Formula	Space group	Method	Result	observed
trigonal Cd2SrP2	P-3m1, no. 164	r2SCAN+rVV10	ΔHf -0.8 eV/atom	-
stibiotantalite (TaSbO4)	-	DFT-HSE06	calculated smallest valence-to-conduction band separation at the same k-point 4.16 eV; calculated SOC-corrected band gap 4.08 eV	band gap = 3.7 eV (powder, diffuse reflectance)
KBaAg	Cmcm	DFT-PBE	mass density 3.20 g/cm^3; E_hull (compound itself excluded from the hull) 29 meV per atom; cohesive energy per atom 1.92 eV/atom; DOS(EF) 0.72 per eV per atom	-
orthorhombic scandium(III) chromate	Pbcn, no. 60	DFT-r2SCAN	ion-clamped dielectric constant 3.63; lowest optical phonon frequency 24 cm-1; maximum zone-center phonon frequency with LO-TO splitting 1066 cm-1; maximum principal value of the scandium Born effective charge tensor 6.15 e; maximum principal refractive index n_max 1.93	-
trigonal Ga21Cu8Ag9O36	P-3m1, no. 164	DFT-r2SCAN	ΔHf -1.5 eV/atom	-
trigonal Rb6OSe2	P-3m1, no. 164	r2SCAN+rVV10	mass density 3.96 g/cm^3; E_hull (compound itself excluded from the hull) -16 meV per atom; cohesive energy per atom 2.70 eV/atom	-
cubic PaNa3Te4	I-43m, no. 217	r2SCAN+rVV10	volume 30 Å³ per atom	-
monoclinic ZrLi2Cs2Po4	C2/m, no. 12	DFT-r2SCAN	ion-clamped dielectric constant 8.50; lowest optical phonon frequency 29 cm-1; maximum zone-center phonon frequency with LO-TO splitting 328 cm-1; maximum principal refractive index n_max 3.41; maximum principal value of the zirconium Born effective charge tensor 9.65 e	-